First-principles data

Formula; Symmetry; Functional; Average volume per atom [Å³/atom]; experiment
NaAlSiS4; I-4, tetragonal; GGA-PBE; 23.4; -
CsPbO(CO3); P-6, hexagonal; r²SCAN; 17.2; -
CaBi2Cl2; P-3m1; r2SCAN+rVV10; 31.1; -
triiron aluminide; Fm-3m, cubic; GGA-PBE; 11.8; -
ferrous oxide; P4/nmm, tetragonal; GGA-PBE; 9.8; FeO (R-3m): volume = 10.04 Å³/atom (12 K, diffraction)
LiBi3O4Cl2; Amm2, orthorhombic; r2SCANh; 18.0; -
beta-Zr2N2S; -; HSE; 14.4; volume = 14.47 Å³/atom (diffraction)
BaMnON; P4/nmm, tetragonal; r²SCAN; 15.0; -
Rh3In11; Pm, monoclinic; r²SCAN; 24.0; -
spinel mercury indium sulfide; -; r2SCAN+rVV10; 23.1; volume = 22.57 Å³/atom (diffraction)
Ag3NbO4; P2/c, monoclinic; r²SCAN; 15.2; -
Cs2MgSiO4; F-43m; GGA-PBE; 17.9; -